Calculated properties

## ordered TiGe$_{0.25}$Si$_{1.75}$ (P4mm, tetragonal)
LDA results
remark: doubtful: it includes the strain energy of another functional's geometry
energy of formation: -0.45 eV/atom

## Ta$_{7}$Al (Cmmm, orthorhombic)
PBEsol results
remark: without LO-TO splitting
top optical phonon: 307 cm-1

## LiYPdSi (F$\bar{4}$3m, cubic)
LDA results
lowest optical phonon at the zone centre (negative if imaginary): 165.6 cm⁻¹

## vanadium monoselenide (P6$_{3}$/mmc, hexagonal), biaxial ε$_{∥}$ = -0.8%, (0001) plane
PBEsol results
remark: not the ground state
volume: 16.5 Å³/atom
measured: unstrained VSe (P63/mmc): volume = 16.59 Å³/atom (diffraction)

## Mo3AlGa2Sb3 (Fmm2)
PBEsol results
density of states within about 0.2 eV of the Fermi level: 0.163 states/eV per atom

## ordered BaSe$_{0.5}$Te$_{0.5}$ (R3m, rhombohedral)
PBEsol results
energy relative to the R-3m structure: 79.81 meV/atom

## NaLiBe2Sb2 (P-3m1)
PBEsol results
volume: 19.4 Å³/atom

## CaCuIn$_{2}$ (Cmcm, orthorhombic), under an applied pressure of 2 GPa
vdW-DF-cx results
density of states within about 0.2 eV of the Fermi level: 0.291 states/eV per atom